Computed values

compound & space group & case & method & remark & maximum zone-center phonon frequency (no LO-TO splitting) [cm-1] & lab value \\
\hline
MgPb3 & #221 & on the lattice of MgIn3 & PBEsol & without LO-TO splitting & 174 & - \\
YScN2 & P4/mmm & -4.5% uniaxial strain along [100] & PET-OMat-S (machine-learned potential) & without LO-TO splitting & 505 & - \\
InGaNSb & Pmm2 & - & PBEsol & without LO-TO splitting & 555 & - \\
GaAl5P3As3 & #156 & - & PET-OMat-S (machine-learned potential) & without LO-TO splitting & 449 & - \\
CdSn3O4 & #99 & - & rev-vdW-DF2 & without LO-TO splitting & 511 & - \\
Hf2Au & I4/mmm & +0.75% biaxial strain in the (001) plane & PBEsol & without LO-TO splitting & 167 & - \\
CsAgO & Cmcm & - & PBE+U+D3 & without LO-TO splitting & 488 & - \\
hexagonal diamond Si & - & +2.4% uniaxial strain along [1-100] & CHGNet 0.3.0 (machine-learned potential) & without LO-TO splitting & 375 & unstrained Si (4-layer polytype, P63/mmc): highest zone-centre phonon 516 cm⁻¹ (powder, Raman at room temperature) \\
MgGeO3 & #155 & - & rigid-ion Morse (force field) & without LO-TO splitting & 847 & MgGeO3 (R-3): highest zone-centre phonon 722 cm⁻¹ (powder, Raman and infrared spectroscopy) \\
NaBeSb & #194 & -2.4% biaxial strain in the (0001) plane & PBEsol+D3 & without LO-TO splitting & 595 & - \\
InGaPSb & #156 & - & LDA & without LO-TO splitting & 313 & - \\
rhombohedral GeTe & - & +1.5% biaxial strain in the (0001) plane & rSCAN & without LO-TO splitting & 152 & unstrained GeTe (rhombohedral, R3m): highest zone-centre phonon 123 cm⁻¹ (A1 mode, Raman) \\
Y2Sc5GaN8 & #21 & - & PET-OMat-S (machine-learned potential) & without LO-TO splitting & 670 & - \\
C15 ZrW2 & - & -1.2% biaxial strain in the (001) plane & PW91 & without LO-TO splitting & 262 & - \\
ordered PbS0.2Se0.8 & #139 & - & MACE-MPA-0 (machine-learned potential) & without LO-TO splitting & 210 & - \\
rock-salt NaBr & Fm-3m & - & SevenNet-0 (machine-learned potential) & without LO-TO splitting & 119 & NaBr (Fm-3m): highest zone-centre phonon 135 cm⁻¹ (film, far-infrared transmission) \\
ordered Sn0.25Si0.75O2 & #5 & - & CHGNet 0.3.0+D3(BJ) (machine-learned potential) & without LO-TO splitting & 1061 & - \\
AgInAsCl & #160 & - & MACE-MPA-0 (machine-learned potential) & without LO-TO splitting & 219 & - \\
rock-salt LaSb & Fm-3m & +1.5% biaxial strain in the (001) plane & revPBE+D3(BJ)-ATM & without LO-TO splitting & 134 & - \\
Zr3Ag & #221 & -1.5% biaxial strain in the (001) plane, other dimensions held & MACE-MPA-0 (machine-learned potential) & without LO-TO splitting & 191 & - \\
AlCu & #166 & - & EAM (force field) & without LO-TO splitting & 303 & - \\
HfCl4 & P2/c & -1% uniaxial strain along [100] & PBE+D3(BJ) & without LO-TO splitting & 385 & - \\
ordered Sc0.5In0.5N & #33 & - & PET-OMAD-S (machine-learned potential) & without LO-TO splitting & 605 & - \\
Al2Ta & #191 & - & PBEsol & without LO-TO splitting & 381 & - \\